Simulation summary

zincite (ZnO), (10-10) facet, 8.5 Å thick
functional: PW91
IP: 5.96 eV
experimental value: ionisation energy = 8 eV ((10-10) face)

ZnGeN2 (R3m), (11-20) facet, 9.7 Å thick
functional: BLYP
IP: 5.07 eV

PbSe, (001) film, about 9 Å thick
functional: MS2
IP: 4.58 eV

BN (Fmm2), free-standing 2D crystal, 4L
functional: LDA
IP: 5.99 eV

zabuyelite (Li2CO3) (C2/c), (001) facet, 8.4 Å thick
functional: PBE0@PBE
IP: 7.93 eV

Hf2ZrSSe5 (Cm), free-standing 2D crystal, 1L nanosheet
functional: LDA
remark: doubtful
IP: 5.86 eV

Pb2TeS (R-3m), (11-20) surface, 10.9 Å film
functional: LDA
IP: 4.70 eV

BiCl3, free-standing 2D crystal
functional: r2SCAN
IP: 8.03 eV

CaCuP (P6_3/mmc), (11-20) facet, 6.0 Å thick
functional: PBEsol
IP: 4.15 eV

CdI2-type HfSe2, free-standing 2D crystal, 4L
functional: r2SCAN+rVV10
IP: 5.78 eV

ilmenite LiNbO3, (0001) facet, 18.9 Å thick
functional: PBEsol
IP: 6.72 eV

NaAgBi2Cl8, free-standing 2D crystal
functional: PBE
IP: 6.23 eV

ordered Al0.5In0.5N (R3m), (11-20) facet, 6.6 Å thick
functional: HSE06@PBE
IP: 6.10 eV

ordered In0.5Ga0.5P0.5As0.5 (Pmn2_1), (100) facet, 8.3 Å thick
functional: PBE
IP: 5.15 eV

ZnI2O6 (P3), sheet, 1 layer
functional: PBE+D3
remark: doubtful
IP: 5.21 eV

Hf3S4Se2, neutral S vacancy (site 2 of 2) in a sheet, 27-atom cell
functional: HSE06
IP: 4.78 eV